* Pd<sub>6</sub>ZnBBi (space group P-6): SevenNet-l3i5 (machine-learned potential) elastic stiffness coefficient c<sub>44</sub> 46.73 GPa, ν<sub>VRH</sub> 0.449
* MgIn<sub>3</sub> (space group Pm-3m): DFT-PBE elastic stiffness coefficient c<sub>44</sub> 8.27 GPa, ν<sub>VRH</sub> 0.415, longitudinal sound speed in the polycrystalline material 2.743 km s⁻¹, shear sound speed (polycrystalline) 1.043 km s⁻¹, Debye temperature (elastic) 118.9 K
* hexagonal tungsten monocarbide (space group P-6m2): CHGNet 0.3.0 (machine-learned potential) elastic stiffness coefficient c<sub>44</sub> 33.27 GPa, ν<sub>VRH</sub> 0.371, longitudinal sound speed in the polycrystalline material 4.492 km s⁻¹, shear sound speed (polycrystalline) 2.033 km s⁻¹, Debye temperature (elastic) 310.5 K [experiment: C44 = 328 GPa (single crystal, ultrasonic pulse-echo), Poisson's ratio = 0.194, longitudinal speed of sound = 6900 m/s, transverse speed of sound = 4.4 km/s (ceramic, 98.5% dense, sound velocity measurement), Debye temperature = 621 K (calorimetric, per gram-atom of alloy, low-temperature heat capacity)]
* MoWAl (space group I4mm): PET-OMat-S (machine-learned potential) elastic stiffness coefficient c<sub>44</sub> 83.26 GPa, ν<sub>VRH</sub> 0.316, longitudinal sound speed in the polycrystalline material 5.245 km s⁻¹, shear sound speed (polycrystalline) 2.722 km s⁻¹, Debye temperature (elastic) 362.2 K
* AlTaC2 (space group P4/mmm): MACE-MPA-0 (machine-learned potential) elastic stiffness coefficient c<sub>44</sub> 102.2 GPa, ν<sub>VRH</sub> 0.273, longitudinal sound speed in the polycrystalline material 6.497 km s⁻¹, shear sound speed (polycrystalline) 3.629 km s⁻¹, Debye temperature (elastic) 545.0 K
* SiGe (space group R3): Tersoff (force field) (remark: doubtful: it relaxed to a cell whose proportions differ from the given one's by over 8%) elastic stiffness coefficient c<sub>44</sub> 35.99 GPa, ν<sub>VRH</sub> 0.280, empirical-model Hv 6.946 GPa, longitudinal sound speed in the polycrystalline material 5.890 km s⁻¹, shear sound speed (polycrystalline) 3.257 km s⁻¹, Debye temperature (elastic) 402.9 K
* TaPt<sub>3</sub> (space group Pm-3m): DFT (LDA) elastic stiffness coefficient c<sub>44</sub> 84.57 GPa, ν<sub>VRH</sub> 0.372, longitudinal sound speed in the polycrystalline material 4.473 km s⁻¹, shear sound speed (polycrystalline) 2.017 km s⁻¹, Debye temperature (elastic) 273.7 K
* Rb<sub>2</sub>SnGeBr<sub>6</sub> (space group P4/mmm): PET-OMAD-S+D3(BJ) (machine-learned potential) elastic stiffness coefficient c<sub>44</sub> 5.99 GPa
* ZnGePAs (space group R3m): PET-OMat-S (machine-learned potential) elastic stiffness coefficient c<sub>44</sub> 29.80 GPa, ν<sub>VRH</sub> 0.328, longitudinal sound speed in the polycrystalline material 4.454 km s⁻¹, shear sound speed (polycrystalline) 2.253 km s⁻¹, Debye temperature (elastic) 267.2 K
* TaNb<sub>2</sub>MoCo<sub>8</sub> (space group P-4m2): MACE-MPA-0 (machine-learned potential) elastic stiffness coefficient c<sub>44</sub> 82.07 GPa, ν<sub>VRH</sub> 0.349, longitudinal sound speed in the polycrystalline material 5.713 km s⁻¹, shear sound speed (polycrystalline) 2.751 km s⁻¹, Debye temperature (elastic) 395.6 K
* Pt<sub>2</sub>NiCu (space group P-6m2): EAM (force field) elastic stiffness coefficient c<sub>44</sub> 34.94 GPa, ν<sub>VRH</sub> 0.393, longitudinal sound speed in the polycrystalline material 3.848 km s⁻¹, shear sound speed (polycrystalline) 1.614 km s⁻¹, Debye temperature (elastic) 233.4 K
* ruthenium metal (space group Fm-3m): DFT-PBEsol elastic stiffness coefficient c<sub>44</sub> 271.1 GPa, ν<sub>VRH</sub> 0.251, longitudinal sound speed in the polycrystalline material 7.000 km s⁻¹, shear sound speed (polycrystalline) 4.036 km s⁻¹, Debye temperature (elastic) 562.0 K [experiment: Ru (P63/mmc): longitudinal speed of sound = 6728 m/s (polycrystal, 293 K), Debye temperature = 600 K (0 K); Ru (hcp, P63/mmc): Poisson's ratio = 0.25 (298 K, annealed), transverse speed of sound = 3740 m/s]
* In<sub>6</sub>PAs<sub>5</sub> (space group P3m1): PET-OMat-S (machine-learned potential) elastic stiffness coefficient c<sub>44</sub> 23.40 GPa, ν<sub>VRH</sub> 0.272, empirical-model Hv 4.023 GPa, longitudinal sound speed in the polycrystalline material 4.044 km s⁻¹, shear sound speed (polycrystalline) 2.263 km s⁻¹, Debye temperature (elastic) 243.8 K
* B4N3P (space group P-6m2): MACE-MPA-0+D3(BJ) (machine-learned potential) elastic stiffness coefficient c<sub>44</sub> 5.90 GPa
* B2 LiMg (space group Pm-3m): DFT-PBEsol elastic stiffness coefficient c<sub>44</sub> 29.55 GPa, ν<sub>VRH</sub> 0.235, longitudinal sound speed in the polycrystalline material 6.159 km s⁻¹, shear sound speed (polycrystalline) 3.626 km s⁻¹, Debye temperature (elastic) 442.1 K
* Ag6InAu (space group P4/mmm): PET-OMAD-S (machine-learned potential) elastic stiffness coefficient c<sub>44</sub> 45.28 GPa, ν<sub>VRH</sub> 0.358, longitudinal sound speed in the polycrystalline material 3.704 km s⁻¹, shear sound speed (polycrystalline) 1.741 km s⁻¹, Debye temperature (elastic) 226.1 K
* La<sub>2</sub>Ag<sub>4</sub>TlCd (space group P4/mmm): MACE-MPA-0 (machine-learned potential) elastic stiffness coefficient c<sub>44</sub> 15.40 GPa, ν<sub>VRH</sub> 0.386, longitudinal sound speed in the polycrystalline material 2.865 km s⁻¹, shear sound speed (polycrystalline) 1.236 km s⁻¹, Debye temperature (elastic) 143.0 K
* SnGeHfZrO<sub>6</sub> (space group R3m): MACE-MPA-0 (machine-learned potential) elastic stiffness coefficient c<sub>44</sub> 29.08 GPa
* Li<sub>2</sub>TaAsO<sub>6</sub> (space group R3): MACE-MPA-0 (machine-learned potential) elastic stiffness coefficient c<sub>44</sub> 127.5 GPa, ν<sub>VRH</sub> 0.201, longitudinal sound speed in the polycrystalline material 6.939 km s⁻¹, shear sound speed (polycrystalline) 4.247 km s⁻¹, Debye temperature (elastic) 648.9 K
* Ga5NP2As2 (space group R3m): PET-OMAD-S (machine-learned potential) elastic stiffness coefficient c<sub>44</sub> 37.35 GPa
* tantalum monophosphide (space group P-6m2), on the lattice of MoP: PET-OMat-S (machine-learned potential) elastic stiffness coefficient c<sub>44</sub> 264.3 GPa
* ThCu<sub>2</sub>H<sub>2</sub> (space group P6/mmm): SevenNet-0 (machine-learned potential) elastic stiffness coefficient c<sub>44</sub> 29.66 GPa, ν<sub>VRH</sub> 0.380, longitudinal sound speed in the polycrystalline material 4.183 km s⁻¹, shear sound speed (polycrystalline) 1.839 km s⁻¹, Debye temperature (elastic) 267.2 K
* L10 NiFe (space group P4/mmm): PET-OMat-S (machine-learned potential) elastic stiffness coefficient c<sub>44</sub> 121.6 GPa
* CuFeSeTe (space group R3m): PET-OMat-S (machine-learned potential) elastic stiffness coefficient c<sub>44</sub> 30.29 GPa, ν<sub>VRH</sub> 0.333, longitudinal sound speed in the polycrystalline material 3.691 km s⁻¹, shear sound speed (polycrystalline) 1.849 km s⁻¹, Debye temperature (elastic) 232.2 K